Simulation summary

crystal	symmetry	system	method	remark	result	measured
MgZn5N4	C2	-	HSE06	-	energy of formation 0.0 eV/atom	-
Ga2 Hg1 Sb4 Si1(103) slab	I-42m	-	r2SCAN	-	surface energy 0.5 J/m2	-
Ge3 Nd1 Rh1	I4mm	-	anisotropic Eliashberg theory in r2SCAN	-	superconducting temperature by anisotropic Eliashberg theory in r2SCAN 0.4 K	-
TiTa2W	F-43m	-	r2SCAN	-	density 14.48 g/cm³; cohesive energy 7.10 eV/atom; states at Fermi level 1.412 per eV per atom	-
ordered Ge$_{0.75}$Si$_{0.25}$O$_{2}$	Immm	-	r2SCAN	-	volume 9 Å³/atom	-
Ba1 Cu2 Zn9(310) slab	I4$_{1}$/amd	-	r2SCAN	-	surface energy 1.1 J/m2	-
C1 N2 Rb2	Immm	-	HSE06	-	calculated band gap 3.7 eV	-
Cl1 Nb1 S3	P2/m	NM calculation	r2SCAN+rVV10	-	energy of formation -1.0 eV/atom	-
Ba2 Mn3 O10 Pb2	Cmce	-	r2SCAN+U	the magnetic order is undecided	net moment 0.2 μB/atom	-
T′-La$_{2}$PdO$_{4}$	-	-	r2SCAN	-	volume 15 Å³/atom	volume = 14.82 Å³/atom (diffraction)
BiCoMnO5	Pbam	-	r2SCAN+U	-	density 7.34 g/cm³; energy above competing phases 44 meV/atom	-
In6 S7	P2$_{1}$/m	-	derived from AMSET without the carriers' screening of phonons (r2SCAN's bands fitted to HSE06's, with spin-orbit coupling), and from the phonons' Boltzmann equation (r2SCAN)	-	peak figure of merit with holes at 600 K for the lattice scaled from 300 K 0.21	-
MgCdSe4	R-3	temperature: 600, bands: hse06, carriers: holes, doping: 19	AMSET without the carriers' screening of phonons (r2SCAN's bands fitted to HSE06's, with spin-orbit coupling)	-	mobility of holes at 600 K by AMSET 13 cm²/(V s); mobility of holes at 600 K by AMSET along the second-best axis 13 cm²/(V s); share of polar phonons in the pure crystal's scattering of holes at 600 K 97 %; rate at which polar phonons scatter holes in the pure crystal at 600 K 212.4 per ps; mobility with 10¹⁹ holes per cm³ at 600 K by AMSET 11 cm²/(V s); conductivity with 10¹⁹ holes per cm³ at 600 K by AMSET 18 S/cm	-
ZnSeO3	Pnma	-	r2SCAN+rVV10	-	net moment 0.0 μB/atom	-
B1 Li1 Mg1 S3	Cc	-	HSEsol, of the electrons alone, at long wavelengths	-	birefringence 0.152; refractive index 2.028	-
8H-SiC	-	-	HSE06	-	energy of formation -0.3 eV/atom	SiC (phase not stated): formation enthalpy = -65.3 kJ/mol (298 K)
In4 S4 Sn1	Pa-3	-	HSEsol	-	calculated least direct gap 2.18 eV; calculated band gap with spin-orbit coupling 2.11 eV; density 4.95 g/cm³; energy above competing phases -32 meV/atom	In4 S4 Sn1 (cubic): density = 4.981 g/cm³ (calculated from X-ray cell)
Mn2 N3 Zn1	Immm	-	r2SCAN	-	volume 9 Å³/atom	-
Ga3 Pt3 Si4	Im-3m	-	r2SCAN	-	energy of formation -0.5 eV/atom	-
Be1 P2 Sn1	I-42d	-	HSE06	-	volume 20 Å³/atom	-
In4Ga3Al	I4/mmm	-	r2SCAN+rVV10	-	net moment 0.0 μB/atom	-
CdSbAs	I212121	temperature: 900, bands: hse06, carriers: holes, doping: 19	phonons at Γ and the response to a field (r2SCAN)	-	static permittivity, as AMSET was given it 22.6; polar phonon's effective energy 11 meV	-
CaO2	C2/c	-	HSE06	-	calculated band gap 5.1 eV	-
C5 Hf1 Ta5	C2/m	-	r2SCAN	-	calculated band gap 0.0 eV	-
Be2 Na1 Pt2	I4/mmm	-	LDA	-	density 9.86 g/cm³; energy above competing phases 224 meV/atom; states at Fermi level 0.33 per eV per atom	-
RaTe3	P-421m	-	r2SCAN+rVV10	-	net moment 0.0 μB/atom	-
Al2 Ga3 K1 P6 Sn1(11-20) slab	P3m1	-	r2SCAN	-	work function 4.6 eV	-
Al1 Li1 Si1 Te4(102) slab	Pm	-	r2SCAN	may be polar	surface energy 0.2 J/m2	-
chalcopyrite ZnGeSb2	I-42d	(116) surface	r2SCAN+rVV10	-	surface energy 0.7 J/m2	-
Pd7 Te3(001) slab	C2/m	-	r2SCAN	-	surface energy 0.6 J/m2	-
Ag6 F2 S1	P-31c	NM calculation	r2SCAN	-	volume 17 Å³/atom	-
In1 Si1 Te3	P-31m	-	G0W0@r2SCAN	-	electrons' onset of fast impact ionisation by G0W0 4.4 eV; calculated band gap by G0W0, as the ionisation rates use it 1.07 eV; holes' onset of fast impact ionisation by G0W0 2.5 eV; lifetime of electrons 15 eV above the conduction bottom by G0W0 0.52 fs	-